DFT results

According to BEEF-vdW, Cs2K2AuCl3 (P4/mmm) has a mean atomic volume of 42.2 Å^3/atom.

According to r2SCAN+rVV10, YNi2Zn4 (I4/mmm) has a mean atomic volume of 14.3 Å^3/atom.

At the DFT-PBEsol level, Ac2YTl3Te6 (C2/m) (biaxially strained by -1% in the (010) plane) shows a mean atomic volume of 36.1 Å^3/atom.

Experimentally, unstrained GaTe (C2/m) has a volume of 29.94 Å³/atom (diffraction). According to optB88-vdW, rocksalt gallium(II) telluride (biaxially strained by +0.75% in the (001) plane) has a mean atomic volume of 26.4 Å^3/atom.

At the PET-OMAD-S (machine-learned potential) level, Ti2CN4 (P-3m1) shows a mean atomic volume of 10.3 Å^3/atom.

According to DFT (LDA), ordered Ga0.5Al0.5P (I-42d) has a mean atomic volume of 20.0 Å^3/atom.

At the MEAM (force field) level, Si2C3 (I-4m2) (external pressure of 2.5 GPa) shows a mean atomic volume of 9.0 Å^3/atom.

At the PET-OMAD-S (machine-learned potential) level, CdMgS2 (P4/mmm) shows a mean atomic volume of 18.7 Å^3/atom.

At the PET-OMat-S (machine-learned potential) level, Pt9AlGa2 (P-3m1) shows a mean atomic volume of 15.2 Å^3/atom.

According to vdW-DF-cx, CdHgZn2Se4 (P-42m) has a mean atomic volume of 26.1 Å^3/atom.

When Bi3O4Br (Pnna) is measured, the volume is 19.23 Å³/atom (diffraction). According to r2SCAN+D4, Bi3O4Br (P4/mmm) has a mean atomic volume of 17.9 Å^3/atom.

According to DFT-r2SCAN, CuAl2S3Br (Cm) has a mean atomic volume of 21.5 Å^3/atom.

Experiment gives SrCu5 (P6/mmm) a volume of 16.21 Å³/atom (diffraction). According to r2SCAN+SOC, SrCu5 (F-43m) has a mean atomic volume of 15.3 Å^3/atom.

At the DFT-r2SCAN level, Fe3Pd2 (I4/mmm) shows a mean atomic volume of 13.3 Å^3/atom.

According to DFT-r2SCAN, Zr2AgCu (P4/mmm) has a mean atomic volume of 18.3 Å^3/atom.

According to DFT-r2SCAN, Ba2Ag5BiSe5S (Cm) has a mean atomic volume of 25.9 Å^3/atom.

According to HSE12s, RuCu2Al (F-43m) has a mean atomic volume of 12.6 Å^3/atom.

According to SOGGA11, B4 magnesium selenide (biaxially strained by +1.2% in the (10-10) plane) has a mean atomic volume of 27.7 Å^3/atom.

At the DFT (LDA) level, CsAgPo (P4/nmm) (biaxially strained by +2% in the (001) plane) shows a mean atomic volume of 36.2 Å^3/atom.

At the DFT (LDA) level, YNiHgGe2 (I-4m2) (biaxially strained by +1.5% in the (001) plane) shows a mean atomic volume of 17.9 Å^3/atom.

When Mn3Pt (Pm-3m) is measured, the volume is 14.08 Å³/atom (diffraction). According to DFT-r2SCAN, Mn3Pt (P6_3/mmc) (remark: doubtful: a missing or small moment may come from starting with too little spin, or none) has a mean atomic volume of 11.6 Å^3/atom.

According to LDA+U, EuLa2O4I (P4/mmm) has a mean atomic volume of 18.9 Å^3/atom.

At the PET-OMAD-S (machine-learned potential) level, Au5Ag (P-62m) shows a mean atomic volume of 16.9 Å^3/atom.

At the DFT-PBEsol level, ordered Ge0.5Si0.5O2 (P222_1) shows a mean atomic volume of 15.4 Å^3/atom.